Crystal, Space group, System, Functional, Result, expt.
cubic perovskite potassium niobate, -, -, GGA-PBEsol, volume 12.6 Å³/atom, KNbO3 (P4mm): volume = 12.98 Å³/atom (diffraction)
GeS, -, sheet, PBE0@PBE, ionization energy 5.86 eV, -
zirconium nickel tin (ZrNiSn), "P-62m, hexagonal", -, SevenNet-0 (machine-learned potential), formation energy -0.60 eV/atom, -
chromium sulfide bromide (CrSBr), "Pmmn, orthorhombic", under 6 GPa, DFT-LDA, volume 18.2 Å³/atom, -
BaCaNb2O6, P4/mmm, -, SevenNet-0 (machine-learned potential), elastic constant C44 39.49 GPa, -
defect chalcopyrite ZnGa2Se4, I-4, -, HSE06@PBE, calculated smallest direct gap 2.360 eV, "band gap = 2.47 eV (powder, 295 K, diffuse reflectance)"
Ni₂PtFe, "Pmmm, orthorhombic", -, MACE-MPA-0 (machine-learned potential), volume 12.6 Å³/atom, -
LaLuO3, P3m1, "+1.6% biaxial strain in the (0001) plane, other dimensions held", AM05, calculated smallest direct gap 4.317 eV, "unstrained LaLuO3 (perovskite, Pnma): optical gap = 5.6 eV"
2H-silicon carbide, "P6₃mc, hexagonal", -, HSE06@PBE, calculated band gap 3.20 eV, band gap = 3.2 eV (2H)
SnTaS₄, "P-3m1, trigonal", -, r²SCAN+D3(BJ), volume 21.0 Å³/atom, -
Sn₂Ni₅Ag, "Pm, monoclinic", -, MACE-MPA-0 (machine-learned potential), shear modulus (Hill average) 45.21 GPa; Young's modulus (Hill average) 122.7 GPa; Poisson's ratio (Hill average) 0.357; longitudinal speed of sound in a polycrystal 4.613 km/s; transverse speed of sound in a polycrystal 2.175 km/s; elastic Debye temperature 303.3 K, -
Nb₂TaCs₃O₉, "Cmmm, orthorhombic", -, GGA-PBEsol, density 7.312 g/cm³; mean distance to the nearest neighbour 2.218 Å; lattice constant a 5.796 Å; lattice constant b 17.39 Å; lattice constant c 4.098 Å; mean distance from the Cs site to its 12 nearest neighbours 2.898 Å, -
NiAs-type nickel(II) sulfide, -, "ε_[1-100] = +1%, uniaxial", GGA-PBEsol, mean transverse strain -0.411 %, -
Al₃PAs₂, "P3m1, trigonal", -, revTPSS, hole mass (harmonic mean over directions) 0.316 m_e, -
NbTaScYO₈, "P2, monoclinic", -, HSE, calculated band gap 5.31 eV, -
WVHf, "Imma, orthorhombic", -, PET-OMat-S (machine-learned potential), lowest optical phonon at the zone centre (negative if imaginary) 111.6 cm⁻¹, -